DFT results

Measurements on MgB2 (P6/mmm) find a plasma energy of 6.3 eV (roughly, along c, from the spectral weight below 1.7 eV, at room temperature, by ellipsometry and reflectivity, on a single crystal). Measurements on unstrained MgB2 (P6/mmm) find a plasma energy of 6.3 eV (in the basal plane, 295 K, ellipsometry and reflectivity). We ran r²SCAN on hexagonal MgB2 (+1.6% uniaxial deformation along [0001], cell otherwise fixed) and found that its DOS near EF (about ±0.2 eV) is 0.219 states/eV per atom, its mean Fermi speed is 8.684 10⁵ m/s, its free-carrier plasma energy averaged over all directions is 7.016 eV, its free-carrier plasma energy in the ab plane is 7.281 eV, its intraband plasma energy for polarisation parallel to the c axis is 6.453 eV and its direction-averaged ρλ is 9.483 10⁻¹⁶ Ω m². When TiMoC in R3m is calculated with GGA-PBEsol, the DOS near EF (about ±0.2 eV) is 0.722 states/eV per atom, the mean Fermi speed is 2.638 10⁵ m/s, the free-carrier plasma energy averaged over all directions is 3.444 eV, the free-carrier plasma energy in the ab plane is 3.351 eV, the intraband plasma energy for polarisation parallel to the c axis is 3.624 eV and the direction-averaged ρλ is 13.07 10⁻¹⁶ Ω m². When cubic perovskite YRh3B (lattice parameters set to LaRh3B values) is calculated with DFT-LDA, the DOS near EF (about ±0.2 eV) is 0.726 states/eV per atom. We ran r²SCAN on TiC2 in P6/mmm (on the lattice of TiB2) and found that its DOS near EF (about ±0.2 eV) is 0.385 states/eV per atom and its mean Fermi speed is 6.705 10⁵ m/s. We ran GGA-PBEsol on rock salt SnAs in Fm-3m, no. 225 (at 1.5 GPa) and found that its DOS near EF (about ±0.2 eV) is 0.313 states/eV per atom, its mean Fermi speed is 15.02 10⁵ m/s, its free-carrier plasma energy averaged over all directions is 9.031 eV and its direction-averaged ρλ is 9.128 10⁻¹⁶ Ω m². We ran r²SCAN on AgSn3 in P-3m1, no. 164 and found that its DOS near EF (about ±0.2 eV) is 0.473 states/eV per atom and its mean Fermi speed is 9.677 10⁵ m/s. We ran GGA-PBEsol on B2 ScRu in Pm-3m, no. 221 (ε_biax = +0.5% in the (001) plane) and found that its DOS near EF (about ±0.2 eV) is 0.905 states/eV per atom, its mean Fermi speed is 5.277 10⁵ m/s, its free-carrier plasma energy averaged over all directions is 7.451 eV, its free-carrier plasma energy in the ab plane is 7.426 eV, its intraband plasma energy for polarisation parallel to the c axis is 7.500 eV and its direction-averaged ρλ is 6.376 10⁻¹⁶ Ω m². We ran GGA-PBE on fcc Ca and found that its DOS near EF (about ±0.2 eV) is 1.260 states/eV per atom, its mean Fermi speed is 3.688 10⁵ m/s, its free-carrier plasma energy averaged over all directions is 4.240 eV and its direction-averaged ρλ is 12.10 10⁻¹⁶ Ω m². When HfWSi in P3m1 is calculated with GGA-PBE, the DOS near EF (about ±0.2 eV) is 0.486 states/eV per atom and the mean Fermi speed is 3.329 10⁵ m/s. When RhPtAl2 in P4/mmm, no. 123 is calculated with RPBE, the DOS near EF (about ±0.2 eV) is 0.389 states/eV per atom and the mean Fermi speed is 5.846 10⁵ m/s. When δ-Al3Ni2 in P-3m1, no. 164 (+3% uniaxial deformation along [0001], cell otherwise fixed) is calculated with WC, the DOS near EF (about ±0.2 eV) is 0.264 states/eV per atom. When AgAl5 in P2/m, no. 10 is calculated with r²SCAN, the DOS near EF (about ±0.2 eV) is 0.363 states/eV per atom, the free-carrier plasma energy averaged over all directions is 8.967 eV and the direction-averaged ρλ is 7.728 10⁻¹⁶ Ω m². We ran r²SCAN on B2 ScMg in Pm-3m and found that its DOS near EF (about ±0.2 eV) is 1.066 states/eV per atom, its mean Fermi speed is 3.611 10⁵ m/s, its free-carrier plasma energy averaged over all directions is 4.514 eV and its direction-averaged ρλ is 10.04 10⁻¹⁶ Ω m². When LaAl2Sb2 in P-3m1, no. 164 (lattice parameters set to LaAl2Ge2 values) is calculated with rSCAN, the DOS near EF (about ±0.2 eV) is 0.563 states/eV per atom. When AlB2-type ZrB2 in P6/mmm, no. 191 (+1.6% axial strain in the [11-20] direction) is calculated with rev-vdW-DF2, the DOS near EF (about ±0.2 eV) is 0.100 states/eV per atom, the E_strained − E_unstrained is 4.238 meV per atom and the uniaxial tensile stress (negative in compression) is 7.991 GPa. In experiments on Ag (Fm-3m), the Young's modulus is 82.7 GPa (293 K, isotropic aggregate). In experiments on Ag (fcc, Fm-3m), the shear modulus is 28 GPa. When hcp Ag is calculated with GGA-PBEsol, the DOS near EF (about ±0.2 eV) is 0.279 states/eV per atom, the Hill shear modulus is 35.92 GPa, the Hill-averaged Young's modulus is 97.91 GPa, the elastic stiffness c11 is 176.9 GPa, the elastic stiffness c12 is 106.1 GPa and the elastic stiffness c13 is 78.27 GPa. We ran GGA-PBEsol on Ga4NAs3 in P-43m and found that its DOS near EF (about ±0.2 eV) is 0.130 states/eV per atom, its Hill shear modulus is 43.06 GPa, its Hill-averaged Young's modulus is 110.3 GPa, its elastic stiffness c11 is 126.0 GPa, its elastic stiffness c12 is 63.17 GPa and its elastic stiffness c44 is 53.21 GPa. When Ba2N in R-3m, no. 166 (+3% (0001) biaxial strain, out-of-plane dimension fixed) is calculated with DFT-LDA, the DOS near EF (about ±0.2 eV) is 0.654 states/eV per atom and the mean Fermi speed is 2.737 10⁵ m/s. When CaAl2Si2 in P-3m1 is calculated with r²SCAN, the DOS near EF (about ±0.2 eV) is 0.091 states/eV per atom. When TiGeSb in P4/nmm, no. 129 is calculated with GGA-PBEsol, the DOS near EF (about ±0.2 eV) is 0.426 states/eV per atom, the free-carrier plasma energy averaged over all directions is 4.000 eV, the free-carrier plasma energy in the ab plane is 4.625 eV, the intraband plasma energy for polarisation parallel to the c axis is 2.287 eV, the direction-averaged ρλ is 16.72 10⁻¹⁶ Ω m² and the (ρλ)_ab is 12.55 10⁻¹⁶ Ω m². When hcp Tl is calculated with r2SCAN+D4, the DOS near EF (about ±0.2 eV) is 0.412 states/eV per atom and the mean Fermi speed is 11.30 10⁵ m/s. When Ta2VMoC2 in P3m1, no. 156 is calculated with optB88-vdW, the DOS near EF (about ±0.2 eV) is 0.420 states/eV per atom. As measured, PdTe2 (P-3m1) at ambient pressure has a plasma energy of 4.5 eV (in the basal plane, 10 K, infrared reflectivity). As measured, PdTe2 (P-3m1) has a plasma energy of 4.5 eV (roughly, in the basal plane, at a low temperature, from the optical conductivity's spectral weight, on a single crystal). We ran r²SCAN on PdTe2 in P-3m1, no. 164 (at 3 GPa) and found that its DOS near EF (about ±0.2 eV) is 0.465 states/eV per atom, its mean Fermi speed is 6.996 10⁵ m/s, its free-carrier plasma energy averaged over all directions is 5.926 eV, its free-carrier plasma energy in the ab plane is 6.095 eV, its intraband plasma energy for polarisation parallel to the c axis is 5.572 eV and its direction-averaged ρλ is 12.50 10⁻¹⁶ Ω m². When CdCu2S2 in I4/mmm is calculated with WC, the DOS near EF (about ±0.2 eV) is 0.401 states/eV per atom. When TiNbC2 in P4/mmm, no. 123 is calculated with r²SCAN, the DOS near EF (about ±0.2 eV) is 0.305 states/eV per atom and the mean Fermi speed is 6.771 10⁵ m/s. When Li2PdSb in F-43m, no. 216 is calculated with DFT-LDA, the DOS near EF (about ±0.2 eV) is 0.301 states/eV per atom, the mean Fermi speed is 8.266 10⁵ m/s, the Hill shear modulus is 33.55 GPa, the Hill-averaged Young's modulus is 88.72 GPa, the elastic stiffness c11 is 100.3 GPa and the elastic stiffness c12 is 74.74 GPa. When SrTl in Pm-3m, no. 221 is calculated with GGA-PBEsol, the DOS near EF (about ±0.2 eV) is 0.562 states/eV per atom, the mean Fermi speed is 7.795 10⁵ m/s, the Hill shear modulus is 17.83 GPa, the Hill-averaged Young's modulus is 44.76 GPa, the elastic stiffness c11 is 43.24 GPa and the elastic stiffness c12 is 24.07 GPa. When rock salt InTe is calculated with r²SCAN, the DOS near EF (about ±0.2 eV) is 0.469 states/eV per atom, the mean Fermi speed is 9.650 10⁵ m/s, the free-carrier plasma energy averaged over all directions is 6.617 eV and the direction-averaged ρλ is 12.16 10⁻¹⁶ Ω m². We ran GGA-PBE on Ti2CGe MAX phase in P63/mmc, no. 194 and found that its DOS near EF (about ±0.2 eV) is 0.422 states/eV per atom. When NbNi3 in I4/mmm (on the lattice of NbGa3) is calculated with WC, the DOS near EF (about ±0.2 eV) is 0.657 states/eV per atom, the mean Fermi speed is 3.090 10⁵ m/s and the highest spin magnetic moment among all atomic sites is 0.000 Bohr magnetons. When rock salt ScS is calculated with r²SCAN, the DOS near EF (about ±0.2 eV) is 0.516 states/eV per atom, the mean Fermi speed is 7.482 10⁵ m/s, the Hill shear modulus is 59.13 GPa, the Hill-averaged Young's modulus is 149.8 GPa, the elastic stiffness c11 is 254.1 GPa and the elastic stiffness c12 is 33.52 GPa. When WVN2 in P-6m2, no. 187 (lattice parameters set to TaVN2 values) is calculated with GGA-PBEsol, the DOS near EF (about ±0.2 eV) is 0.498 states/eV per atom and the mean Fermi speed is 4.295 10⁵ m/s.